Calculated properties

formula; space group; functional; V/N [Å3/atom]; expt.
Ca₅Zn₃; I4/mcm; r²SCAN+rVV10; 29.0; -
Li₂PtP; P6₃/mmc; DFT (r2SCAN); 14.4; -
Li₈Ca₃MgF₁₆; Pmm2; DFT (r2SCAN); 10.3; -
TaNS₂F₆; R3̄; hybrid DFT (HSE06); 19.7; -
SrBi₄Te₃; Pm3̄m; DFT (r2SCAN); 35.0; -
RbKO; F4̄3m; DFT (PBEsol); 23.1; -
SrNb₂O₆; Pmc2₁; DFT (r2SCAN); 13.8; SrNb2O6 (P21/c): volume 13.18 Å³/atom (diffraction)
Zn2GaO2(BO3); Pbam; DFT (r2SCAN); 9.5; -
CsK2CuSi4; Ama2; DFT (PBEsol); 29.4; -
KTlSe; Pnma; DFT (r2SCAN); 32.5; -
BiTcO₄; Cmcm; DFT (r2SCAN); 13.2; -
KTe3; C2/m; r²SCAN+rVV10; 40.6; -